{"compound": "TeO2 (tellurium dioxide)", "space_group": "Fdd2, #43", "method": "DFT-HSE06", "average volume per atom [Å3/atom]": 16.4, "expt.": "TeO2 (P41212): volume 14.70 Å³/atom (diffraction)"}
{"compound": "Bi3SbGe2O10", "space_group": "P1, #1", "method": "DFT-PBEsol", "average volume per atom [Å3/atom]": 14.3}
{"compound": "Sc2Co3Al", "space_group": "P63/mmc, #194", "method": "DFT-r2SCAN", "average volume per atom [Å3/atom]": 13.9}
{"compound": "ZrPtPdIn", "space_group": "F-43m", "method": "PET-OMAD-S (machine-learned potential)", "average volume per atom [Å3/atom]": 17.5}
{"compound": "CsZnTlF4", "space_group": "Fmm2, #42", "method": "DFT-PBEsol", "average volume per atom [Å3/atom]": 18.0}
{"compound": "Mn3Al3Si2Ge", "space_group": "Fmm2, #42", "method": "SevenNet-0 (machine-learned potential)", "average volume per atom [Å3/atom]": 12.7}
{"compound": "K2NiF4-type Ba2ZrO4", "method": "DFT-r2SCAN", "average volume per atom [Å3/atom]": 16.9, "expt.": "volume 17.16 Å³/atom (diffraction)"}
{"compound": "Sb2Te3 (antimony(III) telluride)", "space_group": "C2/m, #12", "method": "BEEF-vdW", "average volume per atom [Å3/atom]": 35.0, "expt.": "Sb2Te3 (R-3m): volume 31.24 Å³/atom (diffraction)"}